Calculated properties

- Cs4BrCl3 in Im-3m: DFT (PBEsol) formation energy -1.97 eV/atom
- Al3P2As(100) in Imm2, 11.8 Å thick layer: DFT (PBE) mean distance to the nearest neighbour 2.376 Å, distance between the film's outermost nuclei 10.47 Å, shortest distance between two atoms 2.332 Å
- Mo4SeS3Te4, neutral molybdenum-site vacancy (V(Mo)) (next to 2 S, 1 Se and 3 Te) in a sheet, relative to the pure elements, supercell of 36 atoms: SevenNet-l3i5 (machine-learned potential) formation energy 2.60 eV
- In3AsSb2(010) in Imm2, 13.8 Å thick layer: MACE-MPA-0 (machine-learned potential) surface energy 0.38 J/m2
- Mo2S3Se in P3m1: DFT (PBEsol) theoretical widest gap near the Fermi level 0.672 eV, theoretical gap between filled and empty levels 0.672 eV; vs experiment: Mo2S3Se (alloy, P63/mmc): optical gap 1.79 eV (1 layer, photoluminescence)
- GeSi11 in P3m1: DFT (PBE) lattice constant a 3.865 Å, lattice constant c 19.16 Å
- Sn2GeSi5 in Amm2: GFN1-xTB (tight binding) bulk modulus 79 GPa
- WMo2 in P-3m1, Ta substituting for W, 1 in 9: DFT (r2SCAN) substitution energy -0.54 eV